First-principles data

Within DFT (PBEsol), a 2D sheet of MnFeSSe (in-plane uniaxial ε = -1.2%, ⊥ shortest lattice translation) (remark: doubtful) is found to have a calculated energy gap of 0.00 eV.
ZrPbS [P4/nmm, no. 129] (under biaxial strain of -4.5% in the (001) plane, other dimensions fixed) was studied in DFT (PBE), where its calculated energy gap equals 0.00 eV.
Cs2AuPI6 [P4/mmm, no. 123] was studied in DFT (PBEsol), where its calculated energy gap equals 0.00 eV.
Within HSE06 hybrid DFT, Pb2GaSbO6 [P4/mmm, no. 123] is found to have a calculated energy gap of 1.74 eV.
delta-gallium selenide (uniaxial strain ∥ [11-20]: +1%, transverse dimensions constant) was studied in r2SCAN meta-GGA, where its calculated energy gap equals 1.32 eV. Measurements on GaSe (P63mc) find a band gap of 3.0 eV (film, 2 layers, 77 K, scanning tunnelling spectroscopy).
Mg2Cd2Se3Te [Cm, no. 8] (under biaxial strain of +2.4% in the (001) plane) was studied in HSE06@PBE, where its calculated energy gap equals 1.75 eV.
CoPd [P-6m2] was studied in DFT-LDA, where its calculated energy gap equals 0.00 eV. Measurements on Pd0.5Co0.5 (alloy) find a band gap of 0 eV (metallic, no gap).
KBa4Sb3O [I4/mcm, no. 140] was studied in HSEsol, where its calculated energy gap equals 1.61 eV.
Within PBE0@PBE, HfPtS4 [P2/m, no. 10] (under biaxial strain of -3.6% in the (100) plane) is found to have a calculated energy gap of 1.59 eV.
Ge2Si [P3m1] was studied in RPBE, where its calculated energy gap equals 0.54 eV.
cubic lanthanum aluminate [Pm-3m, no. 221] (under biaxial strain of -0.75% in the (001) plane) was studied in PBE+D3, where its calculated energy gap equals 3.39 eV. Experiment gives unstrained LaAlO3 (perovskite, R-3c) a band gap of 5.6 eV.
MgZn3S2Se2 [P3m1, no. 156] (uniaxially strained by -0.75% along [0001]) was studied in HSE06 hybrid DFT, where its calculated energy gap equals 2.61 eV.
beta-cristobalite silica [I-42d, no. 122] was studied in HSE06@PBE, where its calculated energy gap equals 7.54 eV. Experiment gives SiO2 (phase not stated) a band gap of 9.0 eV (indirect).
Within PBE+rVV10L, TiNbRu2 [P4/mmm, no. 123] is found to have a calculated energy gap of 0.00 eV.
NaLaHf2O6 [Amm2, no. 38] was studied in LAK, where its calculated energy gap equals 4.47 eV.
Ru4SnSi3 [R3] was studied in WC (remark: doubtful: the gap is so narrow that the bands may be crossed or inverted), where its calculated energy gap equals 0.03 eV.
CaS3 [Pmm2] was studied in LAK, where its calculated energy gap equals 0.00 eV.
Within HSEsol, Zn3SeTe2 [Cmc21, no. 36] is found to have a calculated energy gap of 1.80 eV.
Within DFT (PBE), CuAu-ordered copper gallium diselenide is found to have a calculated energy gap of 0.00 eV. Experimentally, CuGaSe2 (chalcopyrite, I-42d) has a band gap of 1.68 eV (300 K).
Within DFT (PBE), GeSi5C6 [P31m, no. 157] (under biaxial strain of +0.5% in the (10-10) plane) is found to have a calculated energy gap of 2.34 eV.
Within r²SCAN+rVV10, GeSiC2 [P-6m2, no. 187] is found to have a calculated energy gap of 1.72 eV.
Within HSE06 hybrid DFT, HfSnSi2O8 [I-4m2, no. 119] is found to have a calculated energy gap of 4.27 eV.
In2GaAlO6 [Cm, no. 8] (under biaxial strain of +1% in the (001) plane) was studied in PBE0@PBE, where its calculated energy gap equals 3.69 eV.
ScAlN2 [P-6m2, no. 187] was studied in B3LYP, where its calculated energy gap equals 3.52 eV.
Ge2Sb2Se2Te3 [Cm, no. 8] (uniaxial strain ∥ [100]: +1.5%, transverse dimensions constant) was studied in r2SCAN meta-GGA (remark: doubtful: the gap is so narrow that the bands may be crossed or inverted), where its calculated energy gap equals 0.13 eV.
Ga3As2Sb [P3m1, no. 156] ([11-20], [1-100] shear strain component = +4.5%) was studied in MS2 (remark: doubtful: the gap is so narrow that the bands may be crossed or inverted), where its calculated energy gap equals 0.11 eV.
Pd2GeSi [Pmn21, no. 31] was studied in PW91, where its calculated energy gap equals 0.00 eV.
Within HSE06@PBE, Mo4Te3S5 [Cm, no. 8] is found to have a calculated energy gap of 0.98 eV.
Within PBE0@PBE, Ba3AsSb [Pm-3m, no. 221] is found to have a calculated energy gap of 1.26 eV.
TaGe2 (tantalum digermanide) [P6222, no. 180] (under biaxial strain of +2.25% in the (0001) plane) was studied in DFT (PBEsol), where its calculated energy gap equals 0.00 eV. Measurements on unstrained TaGe2 (C40, P6222) find a band gap of 0 eV (a metal, no gap).
Ge7Si3 [R3m, no. 160] (under 0.5 GPa) was studied in PBE0, where its calculated energy gap equals 1.56 eV.
ZnHg5Te6 [P31m, no. 157] was studied in r2SCAN meta-GGA, where its calculated energy gap equals 0.00 eV.